Simulation summary

orthorhombic OPdS2Sr in Cmcm, orthorhombic was studied in MACE-MPA-0 (machine-learned potential), where its E_f equals -1.12 eV atom⁻¹.

monoclinic AgCaMgSr in P21/m, monoclinic was studied in hybrid DFT (HSE06) (remark: doubtful: it includes the strain energy of another functional's geometry), where its total-energy difference E − E(ordered Pm) equals -20.98 meV per atom.

hexagonal CKO5Pu in P63/mmc, hexagonal was studied in MACE-MPA-0 (machine-learned potential) (remark: without LO-TO splitting), where its highest phonon wavenumber at q = 0 (without LO–TO splitting) equals 1448 cm^-1.

monoclinic Ge4H8N2S2 in C2/c, monoclinic was studied in rVV10, where its calculated bandgap energy equals 1.98 eV.

monoclinic Mo2Se4Te2Zr in Cm, monoclinic ((010) in-plane biaxial strain of +1.5%) was studied in DFT (r2SCAN), where its DOS within ~0.2 eV of E_F equals 0.431 states/eV per atom.

Within rSCAN, tetragonal FePt3 in P4/mmm, tetragonal (remark: not the ground state) is found to have a calculated bandgap energy of 0.00 eV.

C5H6N2O4 in P-1 (at 6 GPa) was studied in LC-ωPBE, where its calculated E_g (direct) equals 10.27 eV.

Within MS-B86bl, MnPd6In in P4/mmm is found to have an E_f of -0.40 eV atom⁻¹.

tetragonal Al3Co4Zn in P4/mmm, tetragonal was studied in DFT (r2SCAN), where its mean atomic volume equals 11.3 Å³/atom.

Within r²SCAN+rVV10, NbSi2 in P6/mmm is found to have an energy difference ΔE with respect to the P6422 phase of 509.6 meV per atom.

Within DFT (PBEsol), orthorhombic C4OSn5 in Immm, orthorhombic ((001) in-plane biaxial strain of -3%) is found to have a DOS within ~0.2 eV of E_F of 0.134 states/eV per atom, a ΔE vs. the undeformed cell of 25.34 meV per atom and an average of the two in-plane principal stresses (tension taken as positive) of -10.16 GPa.

cubic BeHg3S4 in P-43m, cubic was studied in DFT (r2SCAN), where its C44 equals 31.35 GPa, its ν_VRH equals 0.348, its isotropic aggregate V_P equals 3.778 km s⁻¹, its S-wave velocity of the polycrystalline material equals 1.824 km s⁻¹ and its θ_D from the mean sound velocity equals 215.9 K.

Within DFT (LDA), murdochite-type Mg6MnO8 (ε_[001] = +1%, uniaxial) is found to have a calculated bandgap energy of 1.98 eV.

Within DFT (LDA), rhombohedral AlLiO6PbSn in R3, rhombohedral (remark: doubtful) is found to have a harmonic mean of the directional hole effective masses of 1.982 m_0.

Within DFT (PBEsol), cubic Cu7Nb in Fm-3m, cubic (using the CrCu7 cell parameters) is found to have a DOS within ~0.2 eV of E_F of 0.968 states/eV per atom.

Within r²SCAN+D3(BJ)-ATM, triclinic C4H5IN2O in P-1, triclinic ((010) in-plane biaxial strain of -1.5%) is found to have a mean atomic volume of 11.7 Å³/atom. As measured, unstrained C4H5IN2O (P-1) has a volume of 12.42 Å³/atom (296 K, diffraction).

Within DFT (LDA), trigonal ordered Si0.5Ge0.5 in P3m1, trigonal is found to have a CBM effective mass of 0.27 m_0.

Within HISS+SOC, hexagonal GeRu2 in P-62m, hexagonal is found to have a calculated bandgap energy of 0.00 eV.

tetragonal AgAl3Ba2Tl4 in P-4m2, tetragonal was studied in hybrid DFT (HSE06), where its calculated bandgap energy equals 0.00 eV.

BaZn2Bi2 in I4/mmm was studied in MACE-MPA-0 (machine-learned potential), where its E_f equals -0.39 eV atom⁻¹.

Within DFT (r2SCAN), hexagonal AuC2GeHf4 in P-6m2, hexagonal is found to have a DOS within ~0.2 eV of E_F of 0.422 states/eV per atom.

Within vdW-DF2, orthorhombic AgAu3La4 in Pmm2, orthorhombic is found to have an E_f of -0.84 eV atom⁻¹.

Within hybrid DFT (HSE06), rhombohedral Ag4Co3IrTe8 in R-3m, rhombohedral is found to have a mean atomic volume of 25.8 Å³/atom.

cubic Cd3Cl3Sb in Pm-3m, cubic was studied in optB88-vdW, where its mean atomic volume equals 26.8 Å³/atom.

monoclinic C6Cl2F4 in P21/c, monoclinic was studied in r²SCAN+D3(BJ)-ATM, where its CBM effective mass equals 0.72 m_0.

monoclinic HfSSe7Sn3 in Cm, monoclinic was studied in r²SCAN+rVV10, where its polycrystalline shear modulus in the Voigt-Reuss-Hill approximation equals 19.55 GPa, its E_VRH equals 48.85 GPa and its ν_VRH equals 0.249.

Cr4Mg2CAs in P-3m1 was studied in HISS, where its net magnetic moment μ equals 2.00 μB/atom.

Within PET-OMAD-S (machine-learned potential), orthorhombic As4Hg2SiSn in Aem2, orthorhombic is found to have a mean atomic volume of 26.1 Å³/atom.

cubic ordered Mg0.25Hg0.75S in P-43m, cubic was studied in hybrid DFT (HSE06), where its calculated E_g (direct) equals 1.330 eV, its harmonic mean of the directional hole effective masses equals 0.316 m_0, its polycrystalline shear modulus in the Voigt-Reuss-Hill approximation equals 18.42 GPa, its E_VRH equals 50.06 GPa, its C11 equals 72.89 GPa and its C12 equals 52.43 GPa.

Within DFT (PBEsol), rhombohedral FeGe2O6Zn in R3, rhombohedral is found to have an E_f of -1.51 eV atom⁻¹.

CsPrCdSe3 in Cmcm (-1% biaxial strain in the (001) plane) was studied in DFT (PBEsol), where its unit-cell parameter a equals 4.293 angstrom, its lattice parameter b equals 15.62 angstrom, its cell parameter along the c axis equals 11.24 angstrom, its mass density equals 5.492 g cm⁻³, its mean nearest-neighbor separation equals 2.823 angstrom and its minimum first-shell distance around Se equals 2.593 angstrom. As measured, CsPrCdSe3 (Cmcm) has a = 4.356, b = 15.747, c = 11.348 Å (153 K, diffraction, on the paper's own axes). As measured, unstrained CsPrCdSe3 (orthorhombic, Cmcm) has a density of 5.318 g/cm³ (153 K, calculated from X-ray cell).

monoclinic Co4Cu5Ni in Cm, monoclinic ((100) in-plane biaxial strain of +1.2%) was studied in PET-OMat-S (machine-learned potential), where its ΔE vs. the undeformed cell equals 2.616 meV per atom and its average of the two in-plane principal stresses (tension taken as positive) equals 3.076 GPa.